Simulation summary

MN12-SX predicts that Li6S2Se [I4/mmm, tetragonal] (+0.75% biaxial strain in the (001) plane) has a calculated smallest direct gap of 4.209 eV.
hybrid DFT (HSE06) gives chalcopyrite AgGaSe2 a calculated smallest direct gap of 1.389 eV. In experiments on AgGaSe2 (I-42d), the band gap is 1.8 eV (powder, optical band gap).
DFT-LDA gives Ga4Se3S5 [P1] (+2.4% biaxial strain in the (001) plane, other dimensions held) a calculated smallest direct gap of 0.817 eV.
hybrid DFT (HSE06) predicts that YVO4 [I41/amd] (+0.5% uniaxial strain along [001]) has a calculated smallest direct gap of 4.423 eV. Experimentally, unstrained YVO4 (I41/amd) has a band gap of 3.8 eV.
DFT (PBEsol) gives CInOY [R-3m, rhombohedral] a calculated smallest direct gap of 0.473 eV.
PBEsol+D3(BJ) predicts that AlGa3Sb4 [P-43m, cubic] (at 8 GPa) has a calculated smallest direct gap of 0.885 eV.
hybrid DFT (HSE06) predicts that Na2PbS2 [P-3m1, trigonal] has a calculated smallest direct gap of 2.567 eV.
DD-r2SCANH predicts that Be3ZnSe4 [P-43m] (at 10 GPa) has a calculated smallest direct gap of 3.846 eV.